At the hybrid DFT (HSE06) level, SrZn$_{5}$Se$_{6}$ (C2/m, No. 12) shows a crystallographic density D$_{x}$ of 5.669 g/cm³, a mean distance to the closest neighbouring atom of 2.551 Å, an a-axis lattice constant of 6.745 Å, a b-axis length of 11.91 Å, a unit cell dimension c of 6.801 Å and a β (conventional cell) of 107.8 deg.
At the DFT (r2SCAN) level, Au$_{2}$CuAsO$_{4}$ (P1, No. 1) (remark: doubtful: the gap is so narrow that the bands may be inverted) shows a direction-averaged hole mass m$_{h}$ (harmonic mean) of 0.835 m₀.
According to MACE-MPA-0 (machine-learned potential), FePdMn2N (P4/mmm) has a Hill shear modulus of 74.81 GPa, a VRH Young's modulus of 191.1 GPa, a c$_{11}$ of 209.2 GPa, a c$_{12}$ of 69.12 GPa, a c$_{13}$ of 118.9 GPa and a c$_{33}$ of 305.5 GPa.
According to DFT (r2SCAN), MgZnMo2N4 (P-3m1) (-1.2% uniaxial strain along [0001]) has a computed minimum direct energy gap of 2.022 eV.
According to TM, ScAuCd (P4/mmm, No. 123) has a computed energy band gap of 0.00 eV.
According to HSE06+D3, C$_{4}$H$_{4}$O$_{2}$ (P$\bar{1}$, No. 2) (at 1 gigapascals) has an atomic volume of 9.4 Å3/atom. Experimentally, C4H4O2 (P-1) at ambient pressure has a volume of 10.39 Å³/atom (118 K, diffraction).
According to DFT (r2SCAN), Ru2Co3Si10 (R-3m) (at 2.5 GPa) has a relative volume change of -1.264 %.
At the MACE-MPA-0 (machine-learned potential) level, SiGe3C (Imm2) shows a bulk modulus K of 94 GPa.
According to vdW-DF-C09, ZnSnSb2 (I-42d) (+3% uniaxial strain along [100]) has a strain energy of 4.105 meV per atom and a longitudinal stress in uniaxial tension (+) or compression (−) of 1.220 GPa.
According to MACE-MPA-0 (machine-learned potential), Nb3Pd4Si4 (Immm) has a bulk modulus K of 180 GPa.
According to WC, NaAu$_{3}$ZrTe$_{4}$ (Imm2, No. 44) (remark: doubtful: it includes the strain energy of another functional's geometry) has a ΔE$_{f}$ of -0.39 eV/atom.
At the DFT (PBEsol) level, IrCo$_{4}$Rh$_{2}$ (R3m, No. 160) shows an atomic volume of 12.1 Å3/atom.
At the MS-PBEl level, Mg$_{2}$ZrMoN$_{4}$ (P2/m, No. 10) shows a density of states within about 0.2 eV of the Fermi energy of 0.400 states/eV per atom.
According to MACE-MPA-0 (machine-learned potential), SmMgPO (R$\bar{3}$m, No. 166) has a ΔE$_{f}$ of -2.05 eV/atom.
According to DFT (r2SCAN), LuPdAl (Pnma, No. 62) (ε_[001] = -3%, uniaxial) has a density of states within about 0.4 eV of the Fermi energy of 0.428 states/eV per atom, a strain energy of 4.673 meV per atom and a longitudinal stress in uniaxial tension (+) or compression (−) of -2.717 GPa.
At the rMS-RPBEl level, BaAuAl (Pnma, No. 62) shows a density of states within about 0.4 eV of the Fermi energy of 0.569 states/eV per atom.
According to DFT (r2SCAN), Ni$_{4}$Cu$_{3}$Zn (I4/mmm, No. 139) has a ΔE$_{f}$ of 0.00 eV/atom.
According to SCAN, PdCu$_{6}$Ge (P$\bar{6}$m2, No. 187) (remark: doubtful: it includes the strain energy of another functional's geometry) has a ΔE$_{f}$ of -0.08 eV/atom.
According to hybrid DFT (HSE06), ordered W$_{0.25}$Mo$_{0.75}$S$_{1.75}$Te$_{0.25}$ (Pm, No. 6) has a computed energy band gap of 1.07 eV.
According to DFT-LDA, BaPd$_{2}$Sb$_{2}$ (I4/mmm, No. 139) (+3.6% [100] uniaxial strain, lateral dimensions fixed) has a density of states within about 0.2 eV of the Fermi energy of 0.412 states/eV per atom, a strain energy of 12.86 meV per atom and a longitudinal stress in uniaxial tension (+) or compression (−) of 4.583 GPa.
According to DFT (r2SCAN), TaPt$_{2}$Pd (Pmmn, No. 59) (biaxially strained by -0.8% in the (001) plane) has a longest Ta–X distance (X = first-shell neighbor) of 2.848 Å and a lattice strain perpendicular to the (001) planes of 0.705 %.
At the RPA@r²SCAN level, Si$_{2}$SO$_{3}$ (C2, No. 5) (C2-type order, 38% pairs of dissimilar atoms) shows an energy difference ΔE with respect to the C2 arrangement having 54% dissimilar-atom pairs of -21.91 meV per atom.
According to DFT (r2SCAN), BeZn$_{3}$TeS$_{3}$ (Amm2, No. 38) has an optical absorption threshold at 10 per micron of 3.807 eV, a reflectivity at 589 nm of 20.21 %, a real part of the complex refractive index at 589 nm of 2.634, an optical extinction coefficient at a wavelength of 589 nm of 0.013, a real part of the complex refractive index at 193 nm of 2.567 and an optical extinction coefficient at a wavelength of 193 nm of 2.449.
At the HISS level, V6MnCo (Amm2) shows a computed energy band gap of 0.00 eV.